Task: estimate the PET-OMat-S (machine-learned potential) result for NaAgGa<sub>2</sub>S<sub>4</sub> (C2/m) (1 GPa).
Answer: volume 18.5 Å³/atom

Q: What does PET-OMat-S (machine-learned potential) give for InAuSb<sub>2</sub> (P3m1)?
A: The volume is 33.1 Å³/atom.

Q: What does rigid-ion Morse (force field) give for B1 zinc oxide (relaxed from the rocksalt structure)?
A: The volume is 9.1 Å³/atom.
Experiment gives ZnO (P63mc) a volume of 11.80 Å³/atom (diffraction).

Task: estimate the PBEsol result for SeSi<sub>3</sub>O<sub>8</sub> (C2).
Answer: volume 14.4 Å³/atom